r2SCAN meta-GGA gives Cr1 Cu1 S2 in R3m, rhombohedral a highest spin magnetic moment among all atomic sites of 3.047 μB. In the lab, Cr1 Cu1 S2 (R3m) shows an ordered moment of 2.37 μB (for Cr, by neutron diffraction). DFT (PBEsol) predicts that the (010) surface of NbW in Cmmm (4.5 Å film) has an average DOS within approximately ±0.2 eV of the Fermi level of 1.188 states/eV per atom. PET-OMAD-S+D3(BJ) (machine-learned potential) gives ordered In<sub>0.5</sub>Ga<sub>0.5</sub>S<sub>0.5</sub>Se<sub>0.5</sub> in R3m, rhombohedral (remark: without LO-TO splitting) a highest-frequency Γ mode without LO–TO splitting of 301 cm-1. PBE+D3 gives Zn2SnSiN4 in Pc a V/N of 12.1 Å^3/atom. PBE+D3(BJ) gives iodine at the selenium position (site 6 of 7) in ordered TaWSe<sub>3.5</sub>Te<sub>0.5</sub> in P1, triclinic (1/14 substitution) an average DOS within approximately ±0.4 eV of the Fermi level of 0.394 states/eV per atom. MACE-MPA-0 (machine-learned potential) gives As1 B2 Ga2 N2 Sb1 in Pm, monoclinic a G<sub>Hill</sub> of 37.54 GPa, an isotropic Young's modulus in the Voigt–Reuss–Hill (VRH) scheme of 98.04 GPa, a highest zone-center phonon frequency of the computed cell of 627.3 cm-1, an enthalpy of mixing ΔH<sub>mix</sub> from the Pmn21 end members GaBNAs and GaBNSb of 11.97 meV atom⁻¹, a Voigt-Reuss-Hill Poisson ratio ν<sub>VRH</sub> of 0.306 and a longitudinal sound velocity v<sub>l</sub> (polycrystalline) of 4.894 km/s. DFT (PBEsol) predicts that NaLiPd6 in C2/m (under +2% of biaxial strain in the (001) plane ({101} on the underlying tetragonal axes)) has a lattice parameter a of 8.941 angstrom, a lattice constant b of 3.932 angstrom and a c of 7.521 angstrom. DFT (PBEsol) predicts that F6 K2 Ni1 in Fm-3m, cubic has a V/N of 14.6 Å^3/atom.